K3Au3Sb2 (R-3m): theory against experiment

Volume: calculated: LDA 27.09 Å³/atom; PBE 31.79 Å³/atom; r2SCAN+rVV10 29.44 Å³/atom; r2SCAN 30.56 Å³/atom; PBEsol 29.27 Å³/atom; MACE-MPA-0 (machine-learned potential) 31.99 Å³/atom; PET-OMat-S (machine-learned potential) 31.81 Å³/atom; PET-MAD-S 1.6 (machine-learned potential) 30.59 Å³/atom; HSE06 31.44 Å³/atom; r2SCAN+D3(BJ) 29.5 Å³/atom; HSEsol 29.84 Å³/atom; rev-vdW-DF2 29.93 Å³/atom | expt.: 29.83 Å³/atom (diffraction)
Lattice constant c: calculated: PBE 21.79 Å; PBEsol 21.57 Å | expt.: 21.52 Å (diffraction)
Lattice constant a: calculated: PBEsol 6.158 Å; PBE 6.38 Å | expt.: 6.198 Å (diffraction)